Simulation summary

Crystal & Space group & Case & Method & Result & experiment \\
\hline
Ti8CoPd3 & P4/mmm, #123 & - & SCAN+rVV10 & electronic DOS in a window of about ±0.4 eV centered on the Fermi energy 0.689 states/eV per atom; DOS spin polarization near E_F 2.25 %; maximum atom-resolved spin moment 1.252 μB & - \\
Mo2RuNiSi2 & F-43m, #216 & - & DFT-PBEsol & electronic DOS in a window of about ±0.4 eV centered on the Fermi energy 0.916 states/eV per atom; DOS spin polarization near E_F 4.55 %; maximum atom-resolved spin moment 0.287 μB & - \\
ScU3Cu8Si8 & I4mm, #107 & biaxially strained by +4.5% in the (001) plane & DFT-r2SCAN & electronic DOS in a window of about ±0.4 eV centered on the Fermi energy 0.563 states/eV per atom; DOS spin polarization near E_F 41.90 %; maximum atom-resolved spin moment 2.289 μB; ΔE vs. the undeformed cell 29.34 meV/atom; average in-plane normal stress (+ tensile, − compressive) 6.219 GPa & - \\
Ti6NbAl5 & P2/m & - & DFT (LDA) & electronic DOS in a window of about ±0.4 eV centered on the Fermi energy 0.861 states/eV per atom & - \\
Mn5Ga6 & Immm & - & HSE03 & electronic DOS in a window of about ±0.4 eV centered on the Fermi energy 0.314 states/eV per atom; DOS spin polarization near E_F -28.35 %; maximum atom-resolved spin moment 3.565 μB & - \\
ReMo3S8 & Imm2, #44 & - & optB88-vdW & electronic DOS in a window of about ±0.4 eV centered on the Fermi energy 0.267 states/eV per atom & - \\
V5Rh6Ni & Immm, #71 & -3% uniaxial deformation along [100] & DFT-HSE06 & electronic DOS in a window of about ±0.4 eV centered on the Fermi energy 0.571 states/eV per atom; ΔE vs. the undeformed cell 6.788 meV/atom; σ (uniaxial, tension positive) -5.073 GPa & - \\
W6Ni7 & R-3m, #166 & biaxially strained by +0.5% in the (0001) plane & WC & electronic DOS in a window of about ±0.4 eV centered on the Fermi energy 1.093 states/eV per atom & - \\
Ta3ReS6Se2 & Imm2, #44 & +3% (010) biaxial strain, out-of-plane dimension fixed & mTASK & electronic DOS in a window of about ±0.4 eV centered on the Fermi energy 0.353 states/eV per atom & - \\
TiWS2Se2 & P-3m1, #164 & biaxially strained by -0.5% in the (0001) plane & DFT-r2SCAN & electronic DOS in a window of about ±0.4 eV centered on the Fermi energy 0.240 states/eV per atom & - \\
Mg3WNi12 & P4/mmm, #123 & - & DFT-PBEsol & electronic DOS in a window of about ±0.4 eV centered on the Fermi energy 0.962 states/eV per atom; DOS spin polarization near E_F -30.24 %; maximum atom-resolved spin moment 0.441 μB & - \\
orthorhombic MnCoSi & Pnma, #62 & - & DFT-r2SCAN & electronic DOS in a window of about ±0.4 eV centered on the Fermi energy 0.316 states/eV per atom; DOS spin polarization near E_F -9.77 %; maximum atom-resolved spin moment 3.422 μB & ordered moment 2.2 μB (powder, for Mn, neutron diffraction) \\